Calculated properties

CaRuCu2 [R3m] by r2SCAN -> density 5.913 g/cm³, mean distance to the nearest neighbour 2.523 Å, lattice constant a 4.200 Å, lattice constant c 14.79 Å, mean distance from the Ru site to its 7 nearest neighbours 2.510 Å
K₃ScBr₆ [No. 12] by r2SCAN -> density 3.015 g/cm³, mean distance to the nearest neighbour 2.842 Å, lattice constant a 13.34 Å, lattice constant b 7.874 Å, lattice constant c 8.011 Å, β of the conventional cell 122.8 °
YAgS₂ [No. 164] by r2SCAN -> density 5.021 g/cm³, mean distance to the nearest neighbour 2.765 Å, lattice constant a 3.913 Å, lattice constant c 6.506 Å, mean distance from the S site to its 6 nearest neighbours 2.784 Å
SnCd₂Zn₃Te₆ [No. 156] by HSE06 -> density 5.388 g/cm³, mean distance to the nearest neighbour 2.761 Å, lattice constant a 4.469 Å, lattice constant c 23.26 Å, mean distance from the Sn site to its 4 nearest neighbours 3.108 Å
LiPbN [No. 186] by HSE06 -> density 7.352 g/cm³, mean distance to the nearest neighbour 2.208 Å, lattice constant a 3.370 Å, lattice constant c 10.48 Å, mean distance from the Pb site to its 3 nearest neighbours 2.328 Å
Lu₆SeS₁₂ [No. 148] by r2SCAN -> density 5.943 g/cm³, mean distance to the nearest neighbour 2.575 Å, lattice constant a 11.42 Å, lattice constant c 11.23 Å, mean distance from the Se site to its 6 nearest neighbours 2.604 Å
Ta₅Mo₂ [No. 166] by r2SCAN -> density 15.08 g/cm³, mean distance to the nearest neighbour 2.728 Å, lattice constant a 4.625 Å, mean distance from the Ta site to its first shell of neighbours 2.955 Å
Sc₄TiC₄ [No. 87] by r2SCAN -> density 3.698 g/cm³, mean distance to the nearest neighbour 2.173 Å, lattice constant a 7.294 Å, lattice constant c 4.654 Å, mean distance from the C site to its 6 nearest neighbours 2.302 Å
fluorite cadmium fluoride [No. 225] by r2SCAN -> density 6.385 g/cm³, mean distance to the nearest neighbour 2.333 Å, lattice constant a 5.388 Å, mean distance from Cd to its 8 nearest neighbours 2.333 Å; vs observed: density = 6.382 g/cm³ (293 K), a = 5.388 Å
ZrWMo₂Si₈ [No. 123] by r2SCAN -> density 6.789 g/cm³, mean distance to the nearest neighbour 2.607 Å, lattice constant a 3.215 Å, lattice constant c 16.36 Å, mean distance from the Zr site to its 10 nearest neighbours 2.865 Å
cesium hexafluoroarsenate [No. 166] by PBEsol -> density 3.673 g/cm³, mean distance to the nearest neighbour 1.959 Å, lattice constant c 15.46 Å, mean distance from the Cs site to its 6 nearest neighbours 3.255 Å
Sc3In3Al2N8 [P2/m] by r2SCAN -> density 6.026 g/cm³, mean distance to the nearest neighbour 2.181 Å, lattice constant a 5.437 Å, lattice constant b 6.322 Å, lattice constant c 5.489 Å, β of the conventional cell 109.5 °
IrCd₂ [No. 225] by r2SCAN (remark: doubtful: two programs disagree under PBEsol) -> density 10.97 g/cm³
Ti3S4Te2 [P-3m1] by rVV10 -> density 4.352 g/cm³, mean distance to the nearest neighbour 2.523 Å, lattice constant a 3.554 Å, lattice constant c 18.39 Å, mean distance from the Ti site to its first shell of neighbours 2.442 Å
LaAu₅F₈ [No. 119] by HSE06 -> density 7.529 g/cm³, mean distance to the nearest neighbour 2.073 Å, lattice constant a 9.148 Å, lattice constant c 6.725 Å, mean distance from the Au site to its 4 nearest neighbours 2.506 Å
Sr₃Ca₃SiS₈ [No. 166] by r2SCAN -> density 2.890 g/cm³, mean distance to the nearest neighbour 2.653 Å, lattice constant a 8.080 Å, lattice constant c 20.36 Å, mean distance from the Si site to its 6 nearest neighbours 2.404 Å